Simulation summary

r²SCAN+rVV10+SOC gives ordered LiTaSe0.5S1.5 (P3m1) a cell volume per atom of 16 Å3/atom.
rigid-ion Morse (force field) gives Ruddlesden-Popper Sr2TiO4 (I4/mmm) a cell volume per atom of 14 Å3/atom. Experimentally, it has a volume of 13.58 Å³/atom (diffraction).
vdW-DF-cx gives TiIrP (F-43m) (at 2 GPa) a cell volume per atom of 16 Å3/atom.
PET-OMAD-S (machine-learned potential) predicts that ordered MoS1.5Se0.5 (Imm2) has a cell volume per atom of 18 Å3/atom.
GGA-PBEsol predicts that MgCuNi2C (P4/mmm) has a cell volume per atom of 11 Å3/atom.
MACE-MPA-0 (machine-learned potential) gives PbZnSnTe3 (Imm2) a cell volume per atom of 31 Å3/atom.
OFR2 predicts that Ga4AsBi3 (P-43m) has a cell volume per atom of 29 Å3/atom.
PET-OMat-S (machine-learned potential) predicts that Pd6FeCoAg4 (I4/mmm) (remark: not the ground state) has a cell volume per atom of 15 Å3/atom.
r²SCAN+D3(BJ) predicts that InSbSe3 (Cmc21) (-3% uniaxial strain along [100]) has a cell volume per atom of 27 Å3/atom.
MACE-MPA-0 (machine-learned potential) gives Nb2Pd3 (Immm) (+1.5% uniaxial strain along [010]) a cell volume per atom of 16 Å3/atom.
r²SCAN+D3(BJ) gives Na2PdH6 (Fm-3m) a cell volume per atom of 10 Å3/atom.
LDA predicts that tungsten digermanide (WGe2) (I4/mmm) (-1% biaxial strain in the (001) plane) has a cell volume per atom of 14 Å3/atom.
HSE gives copper monoxide (CuO) (P42/mmc) a cell volume per atom of 11 Å3/atom. When CuO (C2/c) is measured, the volume is 10.11 Å³/atom (diffraction).
HSE predicts that ordered MgScMo0.5W0.5O4 (C2/m) (remark: not the ground state; doubtful: the cells may be in different spin or electronic states, so their differences needn't come from the stated change) has a cell volume per atom of 12 Å3/atom.
LDA predicts that LaIrSiN (P4/nmm) has a cell volume per atom of 16 Å3/atom.
r²SCAN+D3(BJ)-ATM gives ordered Mg0.5Zn0.5SnAs2 (I-4) (+2% biaxial strain in the (100) plane) a cell volume per atom of 27 Å3/atom.
HSE gives LiCuGa2SeS3 (P1) a cell volume per atom of 20 Å3/atom.
PET-OMAD-S (machine-learned potential) gives TaZr2W2Mo (Amm2) a cell volume per atom of 17 Å3/atom.
r²SCAN gives Si4C3Ge (P-43m) (+1% biaxial strain in the (001) plane) a cell volume per atom of 13 Å3/atom.
r²SCAN predicts that TaRuBi (F-43m) has a cell volume per atom of 20 Å3/atom.
PET-OMAD-S (machine-learned potential) predicts that Sn3Si5GeC3 (Cm) (+3% biaxial strain in the (001) plane) has a cell volume per atom of 19 Å3/atom.
EAM (force field) predicts that B19 titanium nickelide (Pmma) (remark: doubtful: it relaxed to a cell whose proportions differ from the given one's by over 8%) has a cell volume per atom of 14 Å3/atom. Measurements on TiNi (P21/m) find a volume of 13.68 Å³/atom (diffraction).
BLYP gives nickel monoselenide (NiSe) (Fm-3m) a cell volume per atom of 17 Å3/atom. Experiment gives NiSe (P63/mmc) a volume of 15.51 Å³/atom (diffraction).
HSEsol predicts that ordered Ru5Si0.5Ge0.5 (C2/m) has a cell volume per atom of 13 Å3/atom.